Computed values

At the r2SCAN+SOC level, positive charge carriers (holes) in Ba$_2$Mg$_2$Sb$_3$ (C2/m, No. 12) (remark: The undoped crystal's own electrons and holes change the coefficient by 10 μV/K or more up to 10¹⁸ per cm³ at 600 K and up to 10¹⁹ at 900 K, and the second set's often at heavier doping and lower temperature too. Those values hang on the gap, and on giving electrons and holes the same relaxation time. r2SCAN usually makes a gap too narrow. HSE06 gives these bands a gap of 0.68 eV) shows a maximum power factor divided by relaxation time at room temperature of 6.8 ×10¹⁰ W/(m K² s), a maximum power factor divided by relaxation time at 600 K of 12 ×10¹⁰ W/(m K² s) and a maximum power factor divided by relaxation time at 900 K of 15 ×10¹⁰ W/(m K² s).
At the HSE06 level, Cr$_2$TeO$_6$ (P4$_2$/mnm, No. 136) shows an ε$_{inf}$ of 4.58, a refractive index n of 2.14, a birefringence of 0.162, a normal-incidence reflectance below the band gap of 0.132 and an electronic polarizability volume of 12.2 Å³ per formula unit.
According to r2SCAN+rVV10 and r2SCAN, Ag$_2$ZnSnTe$_4$ (I$\bar{4}$, No. 82) has an average electronic permittivity ε$_{el}$ of 11.21.
According to r2SCAN, Cu$_2$In$_2$Se$_3$S (C2, No. 5) has a shortest Cu–S distance of 2.27 Å, a shortest Cu–Se distance of 2.43 Å and a shortest In–S distance of 2.52 Å.
According to r2SCAN, Zr$_5$CSb$_3$ (P6$_3$/mcm, No. 193) has an a-axis resistivity at room temperature of 240 uOhm cm and a resistivity ρ$_c$ at room temperature of 95 uOhm cm.
At the r2SCAN+SOC level, SrAg2SiSe2S2 (C2) (remark: The undoped crystal's own electrons and holes change the coefficient by 10 μV/K or more up to 10¹⁸ per cm³ at 900 K, and the second set's often at heavier doping and lower temperature too. Those values hang on the gap, and on giving electrons and holes the same relaxation time. r2SCAN usually makes a gap too narrow. HSE06 gives these bands a gap of 1.35 eV) shows an intrinsic thermopower along the most conductive direction at 600 K of -210 μV/K, an intrinsic thermopower along the most conductive direction at 900 K of -140 μV/K, a zero-doping Seebeck coefficient at 600 K in the second most conductive principal direction of -78 μV/K, a zero-doping Seebeck coefficient at 900 K in the second most conductive principal direction of -39 μV/K, an intrinsic thermopower along the third most conductive direction at 600 K of -210 μV/K and an intrinsic thermopower along the third most conductive direction at 900 K of -142 μV/K.
At the r2SCAN+U level, CaMnSbO6 (P-31c) (remark: may be too low, without LO-TO splitting) shows a maximum phonon wavenumber of 665 1/cm.
According to r2SCAN+U, perovskite TbCrO$_3$ has a mean phonon frequency ⟨ω⟩ for Tb atoms of 137 1/cm, a mean phonon frequency ⟨ω⟩ for Cr atoms of 330 1/cm and a mean phonon frequency ⟨ω⟩ for O atoms of 449 1/cm.
At the r2SCAN+rVV10 level, CuAsO$_4$ (C2/m, No. 12) (at 600 K) shows a median free path ℓ of the phonons that carry heat of 22 nm, a median group velocity of heat-carrying phonons of 4.6 km s⁻¹ and a median relaxation time of heat-carrying phonons of 4.4 ps.
According to r2SCAN, BaFe$_2$P$_2$ (I4/mmm, No. 139) has a mean atomic volume of 19.3 A^3/atom. In experiments on it, the volume is 18.35 Å³/atom (diffraction).
At the r2SCAN+U level, usovite-type Ba$_2$CaCuCr$_2$F$_{14}$ (at 300 K) shows a 100 × F$_{cubic}$/F$_{harmonic}$ at classical thermal displacements of 19, a percent of heat-carrying phonon scattering due to four-phonon processes of 14 and a percentage of lattice thermal conductivity from wave-like tunnelling of 34.
At the r2SCAN level, Ca$_3$Pd$_2$ (R$\bar{3}$, No. 148) (at 300 K) shows a median free path ℓ of the phonons that carry heat of 27 nm, a median group velocity of heat-carrying phonons of 2.0 km s⁻¹ and a median relaxation time of heat-carrying phonons of 14 ps.
At the r2SCAN+SOC level, n-type conduction in Bi$_2$TiO$_5$ (Pnma, No. 62) shows a maximum power factor divided by relaxation time at room temperature of 9.1 ×10¹⁰ W/(m K² s), a maximum power factor divided by relaxation time at 600 K of 15 ×10¹⁰ W/(m K² s) and a maximum power factor divided by relaxation time at 900 K of 17 ×10¹⁰ W/(m K² s).
According to r2SCAN, SiO$_2$ (I$\bar{4}$3m, No. 217) has a formation enthalpy of -3.01 eV/atom. As measured, SiO2 (low quartz (α-quartz), P3121) has a formation enthalpy of -3.147 eV/atom (298 K).
According to HSE06+SOC, n-type conduction in Ca$_2$GeO$_4$ (Fddd, No. 70) has a 300 K Seebeck coefficient when doped to 1e+18 carriers per cubic centimeter of -384 μV/K, a 300 K Seebeck coefficient when doped to 1e+19 carriers per cubic centimeter of -195 μV/K and a 300 K Seebeck coefficient when doped to 1e+20 carriers per cubic centimeter of -60 μV/K.
According to r2SCAN, Lu$_2$Mo$_3$O$_{12}$ (C2/c, No. 15) (remark: without LO-TO splitting) has a highest optical phonon frequency at Γ of 928 1/cm.
According to r2SCAN, YSc$_4$Pd$_5$ (P4/mmm, No. 123) has a SC transition temperature (mu star = 0.10) of 0.00 K and a SC transition temperature (mu star = 0.16) of 0.00 K.
According to r2SCAN+rVV10, SnB$_2$O$_3$F$_2$ (P31m, No. 157) has a mean atomic volume of 10.2 A^3/atom.
According to r2SCAN, InGa$_3$O$_6$ (Cm, No. 8) has a spontaneous electric polarisation (P$_s$) of 46.6 μC cm⁻², an upper bound on the polarization switching barrier of 21.8 meV/atom, a polar well depth ΔE per atom (upper bound) of -10.1 meV/atom, an upper limit of the intrinsic coercive field of 15.6 MV/cm and an energy of the nonpolar reference structure relative to the polar phase of -10.1 meV/atom.
According to HSE06+SOC, Zr$_2$Pd$_2$InBi (I$\bar{4}$2d, No. 122) has an intrinsic S at room temperature of -298 μV/K, an intrinsic S at 600 K of -185 μV/K and an intrinsic S at 900 K of -147 μV/K.
According to r2SCAN, KBH$_4$ (P4$_2$/nmc, No. 137) has a mean phonon frequency ⟨ω⟩ for K atoms of 109 1/cm, a mean phonon frequency ⟨ω⟩ for B atoms of 545 1/cm and a mean phonon frequency ⟨ω⟩ for H atoms of 1287 1/cm.
According to r2SCAN, GaAlN$_2$ (Pmc2$_1$, No. 26) has an rms displacement of Ga along the a axis at 298 K of 0.056 Å, a root-mean-square displacement of gallium atoms along b at 298 K of 0.056 Å, a u$_{rms}$ of Ga along c at 298 K of 0.057 Å, an rms displacement of Al along the a axis at 298 K of 0.056 Å, a root-mean-square displacement of aluminum atoms along b at 298 K of 0.056 Å and a u$_{rms}$ of Al along c at 298 K of 0.058 Å.
At the r2SCAN level, Li$_2$B$_3$O$_4$F$_3$ (P2$_1$2$_1$2$_1$, No. 19) shows a calculated band gap E$_g$ of 7.26 eV.
At the HSE06+SOC level, n-type conduction in MgBe$_2$P$_2$ (P$\bar{3}$m1, No. 164) shows a maximum power factor divided by relaxation time at room temperature of 4.8 ×10¹⁰ W/(m K² s), a maximum power factor divided by relaxation time at 600 K of 13 ×10¹⁰ W/(m K² s) and a maximum power factor divided by relaxation time at 900 K of 27 ×10¹⁰ W/(m K² s).
According to HSE06+SOC, n-type conduction in chalcopyrite MgGeP$_2$ has a 600 K Seebeck coefficient when doped to 1e+18 carriers per cubic centimeter of -564 μV/K, a 600 K Seebeck coefficient when doped to 1e+19 carriers per cubic centimeter of -371 μV/K, a 600 K Seebeck coefficient when doped to 1e+20 carriers per cubic centimeter of -200 μV/K and a 600 K Seebeck coefficient when doped to 1e+21 carriers per cubic centimeter of -86 μV/K.
According to r2SCAN, Zn$_3$Al$_2$SeS$_5$ (R3, No. 146) (at 300 K) has a phonon thermal conductivity of 9.6 W/m-K, an isotopically pure κ$_{ph}$ of 9.9 W/m-K, a lattice thermal conductivity at a crystallite size of 100 nm of 3.7 W/m-K, a thermal diffusivity of the lattice of 5.6 mm²/s, an isochoric volumetric heat capacity of 1.72 MJ/(m³ K) and a heat-capacity-weighted anharmonic linewidth (% of frequency) of 1.3.
According to r2SCAN+rVV10, SrCuInTe$_3$ (P2$_1$/m, No. 11) has a root-mean-square displacement of Sr along one axis at 298 K of 0.119 Å, a root-mean-square displacement of Cu along one axis at 298 K of 0.135 Å, a root-mean-square displacement of In along one axis at 298 K of 0.124 Å and a root-mean-square displacement of Te along one axis at 298 K of 0.112 Å.
According to r2SCAN, CuGaAlO4 (P4122) has a mean on-site interatomic force constant (IFC) for Cu of 214 N/m, a mean on-site interatomic force constant (IFC) for Ga of 330 N/m, a mean on-site interatomic force constant (IFC) for Al of 311 N/m and a mean on-site interatomic force constant (IFC) for O of 251 N/m.
According to r2SCAN+rVV10 and r2SCAN, Bi$_2$Te$_2$Se (P2$_1$/m, No. 11) has a dimensionless Fröhlich coupling strength for electrons of 0.561, a polaron binding energy E$_{pol}$ (electron) of 7.7 meV, an electron polaron mass of 0.16 m0 and an average ħω_LO of 14 meV.
At the r2SCAN+rVV10 level, K$_2$SiAs$_2$ (Ibam, No. 72) shows an rms displacement of K along the a axis at 298 K of 0.149 Å, a root-mean-square displacement of potassium atoms along b at 298 K of 0.151 Å, a u$_{rms}$ of K along c at 298 K of 0.165 Å, an rms displacement of Si along the a axis at 298 K of 0.111 Å, a root-mean-square displacement of silicon atoms along b at 298 K of 0.115 Å and a u$_{rms}$ of Si along c at 298 K of 0.102 Å.
According to r2SCAN, ZrNiP$_2$ (P4/nmm, No. 129) has a ħω_p,a of 4.5 eV and a c-axis plasma frequency of 2.2 eV.
At the r2SCAN+SOC level, electrons in BiP3O9 (P21/c) shows a 600 K Seebeck coefficient when doped to 1e+18 carriers per cubic centimeter of -748 μV/K, a 600 K Seebeck coefficient when doped to 1e+19 carriers per cubic centimeter of -550 μV/K, a 600 K Seebeck coefficient when doped to 1e+20 carriers per cubic centimeter of -351 μV/K and a 600 K Seebeck coefficient when doped to 1e+21 carriers per cubic centimeter of -156 μV/K.